DFT results

Crystal; Space group; Case; Theory; Remark; net magnetization [μB per atom]; measured
Fe₅Ni₆Ge; C2/m, No. 12; -; r2SCAN+rVV10; -; 1.51; -
epsilon-Co; P4₁32, No. 213; -; r2SCAN; -; 1.81; Co (P63/mmc): saturation moment per atom 1.7 μB (bulk)
NpAsS; P4/nmm, No. 129; (001) biaxial strain, ε_∥ = +1.5%, ε_⊥ = 0; PBEsol; -; 1.21; -
Rb₂PuO₂Cl₄; C2/m, No. 12; -; optB88-vdW+U+SOC; -; 0.18; -
Cr₂NiAg; P4/mmm, No. 123; -; HSE03; -; 0.00; -
Sr₂CuCrO₃S; Pmmn, No. 59; parallel spins; TASK; -; 0.37; -
RbCoBiCl₆; P312, No. 149; ferromagnetic (0001) planes stacked antiferromagnetically; PBEsol; -; 0.00; -
MnFe2Pt9; P4/mmm; -; HSE03; not the ground state; 1.30; -
Co₃Au₃Sn₂; Pm, No. 6; under uniaxial strain of -1% in the [010] direction; HSE12s; -; 0.00; -
Cs2MoBr5I; I4mm; on the lattice of Rb2MoBr5I; HSE06; -; 0.22; -
PtNi₇; P6̄m2, No. 187; (0001) biaxial strain, ε_∥ = +2.4%, ε_⊥ = 0; r2SCAN+rVV10; -; 0.74; -
NpNi₂Ge₂; P4/mmm, No. 123; -; PBEsol+SOC; -; 0.01; -
HfZrIrCo; F4̄3m, No. 216; -; r2SCAN+rVV10; not the ground state; 0.44; -
C₆H₁₆CoN₁₀O₈; P1̄, No. 2; (001) biaxial strain, ε_∥ = +3.6%, ε_⊥ = 0; r2SCAN0; -; 0.07; -
EuAu₃Ga; I4mm, No. 107; -; r2SCAN; -; 1.40; -
PuRhGa; P6̄2m, No. 189; -; optB88-vdW; not the ground state; 1.66; -
MgMnTeO₆; P312, No. 149; -; PBEsol; not the ground state; 0.33; -
Mn₂Au₃; I4/mmm, No. 139; (001) biaxial strain, ε_∥ = +3%, ε_⊥ = 0; TM; -; 1.66; -
C16H28CuN2O2; C2/c; -; PBEsol+SOC; -; 0.02; -
γ′-Ni3Al; Pm-3m; -; AM05; doubtful: the smearing may have much effect on the result; 0.06; saturation moment per atom 0.0563 μB (magnetization measurement)
Ag₄Au₅Mn; P2/m, No. 10; -; optB88-vdW; not the ground state; 0.42; -
Mn₂O₃; R3̄, No. 148; ε_biax = -3% in the (0001) plane; LDA; -; 1.59; -
La3FeO6; Cmc21; -; PBEsol; -; 0.50; -
Ir₃Co; I4/mmm, No. 139; +2% [001] uniaxial strain, lateral dimensions fixed; LDA; -; 0.12; -
CrCo7; P4/mmm; +3% biaxial strain in the (001) plane, other dimensions held; TASK; -; 2.02; -
VCo7; P-6m2; -; PBEsol+SOC; doubtful; 0.92; -
Gd₂Mo₂O₇; C2/m, No. 12; -; r2SCAN; -; 1.27; Gd2Mo2O7 (cubic pyrochlore, Fd-3m): saturation moment per atom 1.436 μB (powder, 2.5 K, magnetisation)
Fe4PtNi; Cmmm; +1.6% biaxial strain in the (001) plane; PBEsol; -; 1.84; -
Rb₂FeF₅; P4/mmm, No. 123; under uniaxial strain of +3% in the [001] direction; HSE06; -; 0.00; -
Ti₂CoAl₂; R3m, No. 160; -; LDA; -; 0.03; -
Fe₂Ni₂OsIr₇; Cmm2, No. 35; -; r2SCAN; -; 0.61; -
MnBPb; P2₁/m, No. 11; parallel spins; HSE12s; -; 1.28; -